Simulation summary

Ba₂IrRhBi₂F₂ in P4̄m2 / WC / near-Fermi-level density of states (DOS, window half-width ≈ 0.2 eV): 0.580 states/eV per atom
Fe3Si in Fm-3m / r²SCAN / near-Fermi-level density of states (DOS, window half-width ≈ 0.2 eV): 0.716 states/eV per atom / average band velocity magnitude at E_F: 4.104 10⁵ m/s / DOS spin polarization near E_F: -40.94 % / G_VRH: 53.67 GPa / E_Hill: 146.4 GPa / single-crystal elastic constant C11: 194.1 GPa [measured: shear modulus 88 GPa (experimental value quoted from Rausch and Kayser), Young's modulus 200 GPa (polycrystal, 293 K, flexural resonance), C11 232 GPa (single crystal, 293 K, ultrasonic)]
Ta₅AgIn₄ in P4/mmm / SOGGA / V/N: 18 Å3/atom
Mg₃Cd₃S₄Se₂ in P3m1, (0001)-plane biaxial strain: +3% / GAM / directionally averaged hole effective mass (harmonic mean): 0.559 m0 / strain energy per atom: 11.35 meV per atom / average in-plane stress (tensile positive): 2.392 GPa
ordered In₀.₇₅Ga₀.₂₅Te₀.₇₅Se₀.₂₅ in Cm, +1.5% strain along the [010] axis, no transverse cell relaxation / r²SCAN / near-Fermi-level density of states (DOS, window half-width ≈ 0.2 eV): 0.395 states/eV per atom / strain energy per atom: 1.148 meV per atom / axial stress under uniaxial loading (tensile positive): 0.982 GPa
Y₂WMoGe₂C in Cm / r²SCAN / near-Fermi-level density of states (DOS, window half-width ≈ 0.2 eV): 0.253 states/eV per atom
V₂Fe₃Pt₃ in Pmmm / MGGAC (remark: doubtful) / calculated bandgap: 0.0 eV
Mg₃BN₃ in P4/mmm, ε_[001] = +1%, uniaxial / HSE12s / calculated minimum vertical band gap: 1.726 eV